DFT results

| crystal | space group | system | expt. | functional | remark | calculated minimum vertical band gap [eV] |
|---|---|---|---|---|---|---|
| AlBN2 | Pmn2_1, No. 31 | - | - | PBE0@PBE | - | 6.687 |
| Ag2GaAlS4 | I-4, No. 82 | - | - | r2SCANh+D4 | - | 2.647 |
| NaLiCu2Se2 | Immm, No. 71 | under biaxial strain of +2% in the (001) plane | - | PBE0 | - | 2.671 |
| Ga2AlP2As | I-4m2, No. 119 | lattice parameters set to In2AlP2As values | - | r²SCAN | - | 1.001 |
| SnGeTe2 | R3m | - | - | HSE06@PBE | - | 0.811 |
| C | R-3 | - | C (diamond, Fd-3m): smallest direct gap = 7.02 eV (single crystal, 295 K, type IIb, optical) | HSE06@PBE | - | 5.981 |
| Ba2ScTaO6 | P4/mmm | +0.5% uniaxial strain along [100] | unstrained Ba2ScTaO6 (Fm-3m): band gap = 4.66 eV (powder, diffuse reflectance) | rSCAN | - | 1.613 |
| ordered Sn0.5Si0.5O2 | Cmmm, No. 65 | - | - | GW (G0W0@PBEsol) | - | 4.276 |
| Cd2HgS3 | P3m1, No. 156 | - | - | GGA-PBEsol | - | 0.324 |
| InAl3As4 | Pm | - | - | B3LYP | - | 2.227 |
| PbSnMgS3 | I4mm, No. 107 | - | - | GGA-PBE | - | 0.577 |
| SrSnTi2O6 | P4/mmm, No. 123 | - | - | r2SCAN0 | - | 3.688 |
| TlCl | Pm-3m | on the lattice of TlBr | unstrained TlCl (CsCl structure, Pm-3m): smallest direct gap = 3.41 eV (4.2 K, X6+ to X6-) | PW91 | - | 2.384 |
| MgGeN2 | P3m1 | - | MgGeN2 (Pna21): band gap = 4.28 eV (film, optical transmittance) | PBEsol+D3(BJ) | doubtful: the gap is so narrow that the bands may be crossed or inverted | 0.119 |
| ordered Hf0.5Zr0.5O2 | R-3m, No. 166 | - | - | GGA-PBEsol | - | 3.645 |
| KBiSn2O6 | Amm2 | - | - | DFT-LDA | - | 1.337 |